Calculated properties

Calculations on Pb3SSeTe [P3m1] with DFT (LDA) yield a Voigt–Reuss–Hill shear modulus of 32.29 GPa, a Young's modulus E in the Hill approximation of 81.97 GPa, a single-crystal elastic constant C11 of 101.1 GPa, a single-crystal elastic constant C12 of 30.70 GPa and a single-crystal elastic constant C13 of 46.72 GPa.

Calculations on Ni9Ga3C [P4/mmm] with PET-OMat-S (machine-learned potential) yield a Voigt–Reuss–Hill shear modulus of 71.66 GPa, a Young's modulus E in the Hill approximation of 190.0 GPa, a single-crystal elastic constant C11 of 308.7 GPa, a single-crystal elastic constant C12 of 109.1 GPa, a single-crystal elastic constant C13 of 147.1 GPa and a single-crystal elastic constant C33 of 221.9 GPa.

Calculations on CuAu-ordered InGaP2 [P-4m2] with PET-MAD-S 1.6 (machine-learned potential) yield a Voigt–Reuss–Hill shear modulus of 39.42 GPa, a Young's modulus E in the Hill approximation of 99.90 GPa, a single-crystal elastic constant C11 of 131.3 GPa, a single-crystal elastic constant C12 of 27.09 GPa, a single-crystal elastic constant C13 of 54.57 GPa and a single-crystal elastic constant C33 of 108.4 GPa.

With DFT (LDA), we obtain for hcp Co a Voigt–Reuss–Hill shear modulus of 131.8 GPa, a Young's modulus E in the Hill approximation of 340.6 GPa, a single-crystal elastic constant C11 of 459.4 GPa, a single-crystal elastic constant C12 of 210.1 GPa, a single-crystal elastic constant C13 of 152.5 GPa and a single-crystal elastic constant C33 of 507.3 GPa. Measurements on it find a shear modulus of 75 GPa, a Young's modulus of 207 GPa (hcp), a C11 of 307 GPa (hcp, 298 K), a C12 of 165 GPa (single crystal, 298 K), a C13 of 103 GPa (single crystal, 298 K) and a C33 of 357.4 GPa (α (hcp), single crystal, 298 K, adiabatic).

Calculations on ordered Si0.5Ge0.5 [P63/mmc] (cell parameters taken from SiSn) with SevenNet-l3i5 (machine-learned potential) yield a Voigt–Reuss–Hill shear modulus of 7.93 GPa, a Young's modulus E in the Hill approximation of 20.19 GPa, a single-crystal elastic constant C11 of 21.79 GPa, a single-crystal elastic constant C12 of 6.40 GPa, a single-crystal elastic constant C13 of 10.77 GPa and a single-crystal elastic constant C33 of 43.92 GPa.

With PET-MAD-S 1.6 (machine-learned potential), we obtain for AgCu2AuSn2 [I4mm] a Voigt–Reuss–Hill shear modulus of 24.15 GPa, a Young's modulus E in the Hill approximation of 66.17 GPa, a single-crystal elastic constant C11 of 107.5 GPa, a single-crystal elastic constant C12 of 56.34 GPa, a single-crystal elastic constant C13 of 76.76 GPa and a single-crystal elastic constant C33 of 154.2 GPa.

Calculations on GeTiO3 [Pm-3m] with DFT (r2SCAN) yield a Voigt–Reuss–Hill shear modulus of 91.43 GPa, a Young's modulus E in the Hill approximation of 237.8 GPa, a single-crystal elastic constant C11 of 340.5 GPa, a single-crystal elastic constant C12 of 127.4 GPa and a single-crystal elastic constant C44 of 82.53 GPa.

Calculations on Ga2PAs [P-4m2] (on the lattice of In2PAs) with DFT-PBE (remark: doubtful: the k-mesh, or the interpolation on it, may be too coarse) yield a Voigt–Reuss–Hill shear modulus of 28.17 GPa, a Young's modulus E in the Hill approximation of 55.17 GPa, a single-crystal elastic constant C11 of 57.13 GPa, a single-crystal elastic constant C12 of -4.68 GPa, a single-crystal elastic constant C13 of 0.39 GPa and a single-crystal elastic constant C33 of 52.38 GPa.

With DFT (r2SCAN), we obtain for LaYO3 [P3m1] a Voigt–Reuss–Hill shear modulus of 37.78 GPa, a Young's modulus E in the Hill approximation of 103.5 GPa, a single-crystal elastic constant C11 of 222.4 GPa, a single-crystal elastic constant C12 of 143.4 GPa and a single-crystal elastic constant C13 of 89.12 GPa.

Calculations on ZnSiO3 [R32] with rigid-ion Morse (force field) yield a Voigt–Reuss–Hill shear modulus of 73.61 GPa, a Young's modulus E in the Hill approximation of 198.6 GPa, a single-crystal elastic constant C11 of 344.8 GPa, a single-crystal elastic constant C12 of 187.4 GPa, a single-crystal elastic constant C13 of 110.3 GPa and a single-crystal elastic constant C33 of 473.0 GPa.

Calculations on MgPt4Sn [F-43m] with SevenNet-0 (machine-learned potential) yield a Voigt–Reuss–Hill shear modulus of 18.20 GPa, a Young's modulus E in the Hill approximation of 52.62 GPa, a single-crystal elastic constant C11 of 171.0 GPa, a single-crystal elastic constant C12 of 155.8 GPa and a single-crystal elastic constant C44 of 32.20 GPa.

Calculations on Ta2Ti3Si [P63/mmc] with PET-OMat-S (machine-learned potential) (remark: doubtful: it relaxed to a cell whose proportions differ from the given one's by over 8%) yield a Voigt–Reuss–Hill shear modulus of 56.51 GPa, a Young's modulus E in the Hill approximation of 149.7 GPa, a single-crystal elastic constant C11 of 198.8 GPa, a single-crystal elastic constant C12 of 87.68 GPa, a single-crystal elastic constant C13 of 119.7 GPa and a single-crystal elastic constant C33 of 248.6 GPa.

Calculations on Al4P2AsSb [Cm] with DFT-PBEsol yield a Voigt–Reuss–Hill shear modulus of 38.96 GPa, a Young's modulus E in the Hill approximation of 99.20 GPa, a VRH Poisson's ratio of 0.273, a Vickers hardness HV from an empirical formula of 5.883 GPa and an aggregate compressional wave velocity VP of 6.141 km/s.

With PET-OMat-S (machine-learned potential), we obtain for Co2PtRh [Cmmm] a Voigt–Reuss–Hill shear modulus of 103.2 GPa, a Young's modulus E in the Hill approximation of 219.2 GPa, a VRH Poisson's ratio of 0.062, an aggregate compressional wave velocity VP of 4.081 km/s, a transverse sound velocity vt of the polycrystalline aggregate of 2.789 km/s and a θD from elastic constants of 384.6 K.

Calculations on ordered Ge2.5Si0.5N4 [R-3m] with PET-OMat-S (machine-learned potential) yield a Voigt–Reuss–Hill shear modulus of 177.8 GPa, a Young's modulus E in the Hill approximation of 417.8 GPa, a single-crystal elastic constant C11 of 487.4 GPa, a single-crystal elastic constant C12 of 104.0 GPa, a single-crystal elastic constant C13 of 48.94 GPa and a single-crystal elastic constant C33 of 549.8 GPa.

With MACE-MPA-0 (machine-learned potential), we obtain for ScInN2 [R-3m] a Voigt–Reuss–Hill shear modulus of 102.3 GPa, a Young's modulus E in the Hill approximation of 255.5 GPa, a single-crystal elastic constant C11 of 334.8 GPa, a single-crystal elastic constant C12 of 106.3 GPa, a single-crystal elastic constant C13 of 78.87 GPa and a single-crystal elastic constant C33 of 325.4 GPa.

With PBE+D3(BJ), we obtain for Zr2N2ClBr [Pmm2] a Voigt–Reuss–Hill shear modulus of 29.59 GPa and a Young's modulus E in the Hill approximation of 71.58 GPa.

Calculations on RhCo3 [R-3m] with PET-OMat-S (machine-learned potential) yield a Voigt–Reuss–Hill shear modulus of 104.0 GPa, a Young's modulus E in the Hill approximation of 263.2 GPa, a single-crystal elastic constant C11 of 361.1 GPa, a single-crystal elastic constant C12 of 118.2 GPa, a single-crystal elastic constant C13 of 87.85 GPa and a single-crystal elastic constant C33 of 369.8 GPa.

With SevenNet-l3i5 (machine-learned potential), we obtain for InAlO3 [R32] a Voigt–Reuss–Hill shear modulus of 83.84 GPa, a Young's modulus E in the Hill approximation of 219.2 GPa, a single-crystal elastic constant C11 of 333.6 GPa, a single-crystal elastic constant C12 of 165.8 GPa, a single-crystal elastic constant C13 of 111.8 GPa and a single-crystal elastic constant C33 of 277.3 GPa.

Calculations on LiScS2 [R-3m] with PET-OMat-S (machine-learned potential) yield a Voigt–Reuss–Hill shear modulus of 34.54 GPa, a Young's modulus E in the Hill approximation of 85.49 GPa, a single-crystal elastic constant C11 of 126.8 GPa, a single-crystal elastic constant C12 of 32.99 GPa, a single-crystal elastic constant C13 of 23.94 GPa and a single-crystal elastic constant C33 of 84.84 GPa.

Calculations on ZnI2 [P42/nmc] with r2SCAN+D3(BJ) yield a Voigt–Reuss–Hill shear modulus of 8.63 GPa, a Young's modulus E in the Hill approximation of 21.86 GPa, a single-crystal elastic constant C11 of 49.35 GPa, a single-crystal elastic constant C12 of 1.32 GPa and a single-crystal elastic constant C13 of 8.67 GPa.

With rev-vdW-DF2, we obtain for w-InN (remark: doubtful) a Voigt–Reuss–Hill shear modulus of 50.54 GPa, a Young's modulus E in the Hill approximation of 133.4 GPa, a single-crystal elastic constant C11 of 197.6 GPa, a single-crystal elastic constant C12 of 97.71 GPa, a single-crystal elastic constant C13 of 77.82 GPa and a single-crystal elastic constant C33 of 211.5 GPa. When InN (P63mc) is measured, the C12 is 104 GPa (wurtzite, 300 K). When InN (P63mc) is measured, the C11 is 225 GPa (film, grazing-incidence inelastic x-ray scattering), the C13 is 108 GPa (film, grazing-incidence inelastic x-ray scattering) and the C33 is 265 GPa (film, grazing-incidence inelastic x-ray scattering).

Calculations on ordered Cd0.5Zn0.5O [P-4m2] with MACE-MPA-0 (machine-learned potential) yield a Voigt–Reuss–Hill shear modulus of 26.69 GPa, a Young's modulus E in the Hill approximation of 74.02 GPa, a single-crystal elastic constant C11 of 163.1 GPa, a single-crystal elastic constant C12 of 63.41 GPa, a single-crystal elastic constant C13 of 99.62 GPa and a single-crystal elastic constant C33 of 128.0 GPa.

Calculations on MgAg2 [Fd-3m] with EAM (force field) yield a Voigt–Reuss–Hill shear modulus of 27.40 GPa, a Young's modulus E in the Hill approximation of 73.63 GPa, a single-crystal elastic constant C11 of 106.0 GPa, a single-crystal elastic constant C12 of 64.90 GPa, a single-crystal elastic constant C44 of 33.22 GPa and a VRH Poisson's ratio of 0.344.

Calculations on In2AlSbAs2 [I-4m2] with DFT (LDA) yield a Voigt–Reuss–Hill shear modulus of 28.00 GPa, a Young's modulus E in the Hill approximation of 72.14 GPa, a single-crystal elastic constant C11 of 102.0 GPa, a single-crystal elastic constant C12 of 28.38 GPa, a single-crystal elastic constant C13 of 43.54 GPa and a single-crystal elastic constant C33 of 76.82 GPa.

Calculations on SnSi5 [P3m1] with GFN1-xTB (tight binding) yield a Voigt–Reuss–Hill shear modulus of 35.10 GPa, a Young's modulus E in the Hill approximation of 91.30 GPa, a single-crystal elastic constant C11 of 124.7 GPa, a single-crystal elastic constant C12 of 52.11 GPa, a single-crystal elastic constant C13 of 45.55 GPa and a single-crystal elastic constant C33 of 151.9 GPa.

Calculations on TaVMoC2 [R3m] with PET-OMat-S (machine-learned potential) yield a Voigt–Reuss–Hill shear modulus of 127.5 GPa, a Young's modulus E in the Hill approximation of 328.1 GPa, a single-crystal elastic constant C11 of 444.8 GPa, a single-crystal elastic constant C12 of 133.9 GPa, a single-crystal elastic constant C13 of 180.2 GPa and a single-crystal elastic constant C33 of 424.8 GPa.

With PET-OMat-S (machine-learned potential), we obtain for TaNbTiN3 [P-62c] a Voigt–Reuss–Hill shear modulus of 156.4 GPa, a Young's modulus E in the Hill approximation of 393.6 GPa, a Γ-point frequency of the computational cell's topmost phonon branch of 705.6 cm⁻¹ and a total-energy difference E − E(ordered P-6) of -0.806 meV/atom.

Calculations on NaMgBi [P4/nmm] with DFT-PBEsol yield a Voigt–Reuss–Hill shear modulus of 14.09 GPa, a Young's modulus E in the Hill approximation of 35.78 GPa, a single-crystal elastic constant C11 of 59.89 GPa, a single-crystal elastic constant C12 of 6.66 GPa and a single-crystal elastic constant C13 of 13.59 GPa.

With MACE-MPA-0 (machine-learned potential), we obtain for TaWMo3Cu [R3m] a Voigt–Reuss–Hill shear modulus of 78.89 GPa, a Young's modulus E in the Hill approximation of 213.5 GPa, a single-crystal elastic constant C11 of 362.2 GPa, a single-crystal elastic constant C12 of 214.6 GPa, a single-crystal elastic constant C13 of 160.7 GPa and a single-crystal elastic constant C33 of 388.9 GPa.

With DFT-PBEsol, we obtain for SnGe [F-43m] a Voigt–Reuss–Hill shear modulus of 30.38 GPa, a Young's modulus E in the Hill approximation of 76.41 GPa, a relative energy E_rel (reference: P-3m1 structure) of -93.49 meV/atom, a VRH Poisson's ratio of 0.257, a Vickers hardness HV from an empirical formula of 4.588 GPa and an aggregate compressional wave velocity VP of 4.088 km/s.

With PET-OMAD-S (machine-learned potential), we obtain for NaCl-type HgTe a Voigt–Reuss–Hill shear modulus of 16.33 GPa, a Young's modulus E in the Hill approximation of 44.04 GPa, a single-crystal elastic constant C11 of 98.80 GPa, a single-crystal elastic constant C12 of 23.21 GPa, a single-crystal elastic constant C44 of 8.57 GPa and a VRH Poisson's ratio of 0.348. Experiment gives HgTe (F-43m) a shear modulus of 14.7 GPa, a Young's modulus of 39.4 GPa (290 K, Hill average from single-crystal stiffnesses) and a Poisson's ratio of 0.344 (isotropic average of measured elastic constants).